Computed values

4H-Ag (space group #194)
functional: r2SCAN
remark: doubtful: the k-mesh, or the interpolation on it, may be too coarse
lattice constant c: 9.572 Å
mean distance to the nearest neighbour: 2.891 Å
shortest distance from Ag to its first shell of neighbours: 2.891 Å
longest distance from Ag to its first shell of neighbours: 2.918 Å
measured: a = 2.886, c = 10 Å (diffraction)